CeTe2Se (space group Cmcm) was studied in r²SCAN+rVV10, where its atomic volume equals 29.3 Å3/atom.
CrMo3Zr2 (space group #166) was studied in r²SCAN, where its atomic volume equals 17.7 Å3/atom.
Within r²SCAN, Mg2Ag2SeO6 (space group #12) is found to have an atomic volume of 12.8 Å3/atom.
Zn2PtSc3 (space group #164) was studied in r²SCAN, where its atomic volume equals 18.1 Å3/atom.
Rh3Co3Mo2 (space group #38) was studied in r²SCAN, where its atomic volume equals 13.0 Å3/atom.
Sn3GeS4 (space group #6) was studied in r²SCAN+rVV10, where its atomic volume equals 23.7 Å3/atom.
As measured, C3H2F3N (P212121) has a volume of 12.58 Å³/atom (163 K, diffraction). C3H2F3N (space group P212121) was studied in r²SCAN+rVV10, where its atomic volume equals 11.4 Å3/atom.
Within r²SCAN+U, V2MgO2F6 (space group #1) is found to have an atomic volume of 13.5 Å3/atom.
As measured, MgGd2Na2Si4O12F2 (P21/c) has a volume of 12.16 Å³/atom (diffraction). MgGd2Na2Si4O12F2 (space group #14) was studied in r²SCAN, where its atomic volume equals 12.1 Å3/atom.
Al2InPt5Ca2 (space group #127) was studied in r²SCAN, where its atomic volume equals 17.9 Å3/atom.
Pt4CrY2Ge3 (space group #115) was studied in r²SCAN, where its atomic volume equals 18.4 Å3/atom.
Within r²SCAN, InPtIrSc (space group #119) is found to have an atomic volume of 16.9 Å3/atom.
MoTe3SeBr (space group P-1) was studied in r²SCAN+rVV10, where its atomic volume equals 29.3 Å3/atom.
Within r²SCAN, Sc11Ni4Al9 (space group Cmmm) is found to have an atomic volume of 17.9 Å3/atom.
KAg2AsBr6 (space group R3) was studied in r²SCAN+rVV10, where its atomic volume equals 29.4 Å3/atom.
Within r²SCAN, Ga5Rh3Ca2 (space group #72) is found to have an atomic volume of 18.0 Å3/atom.
Within r²SCAN+rVV10, Rb3SeS4 (space group C2/m) is found to have an atomic volume of 32.1 Å3/atom.
Within r²SCAN, GaAg2Pd3 (space group #65) is found to have an atomic volume of 15.5 Å3/atom.
Within r²SCAN, Y2Pt3AuGa4 (space group P-4m2) is found to have an atomic volume of 18.7 Å3/atom.
Within r²SCAN, FeH3 (space group #221) is found to have an atomic volume of 4.7 Å3/atom.
AlMnLiF6 (space group #163) was studied in r²SCAN+U, where its atomic volume equals 10.6 Å3/atom.
Mn2Fe5 (space group P-1) was studied in r²SCAN, where its atomic volume equals 12.4 Å3/atom.
PdRu2Y3 (space group #123) was studied in r²SCAN, where its atomic volume equals 20.1 Å3/atom.
In experiments on NiTbSi2 (Cmcm), the volume is 16.24 Å³/atom (diffraction). NiTbSi2 (space group #63) was studied in r²SCAN, where its atomic volume equals 16.2 Å3/atom.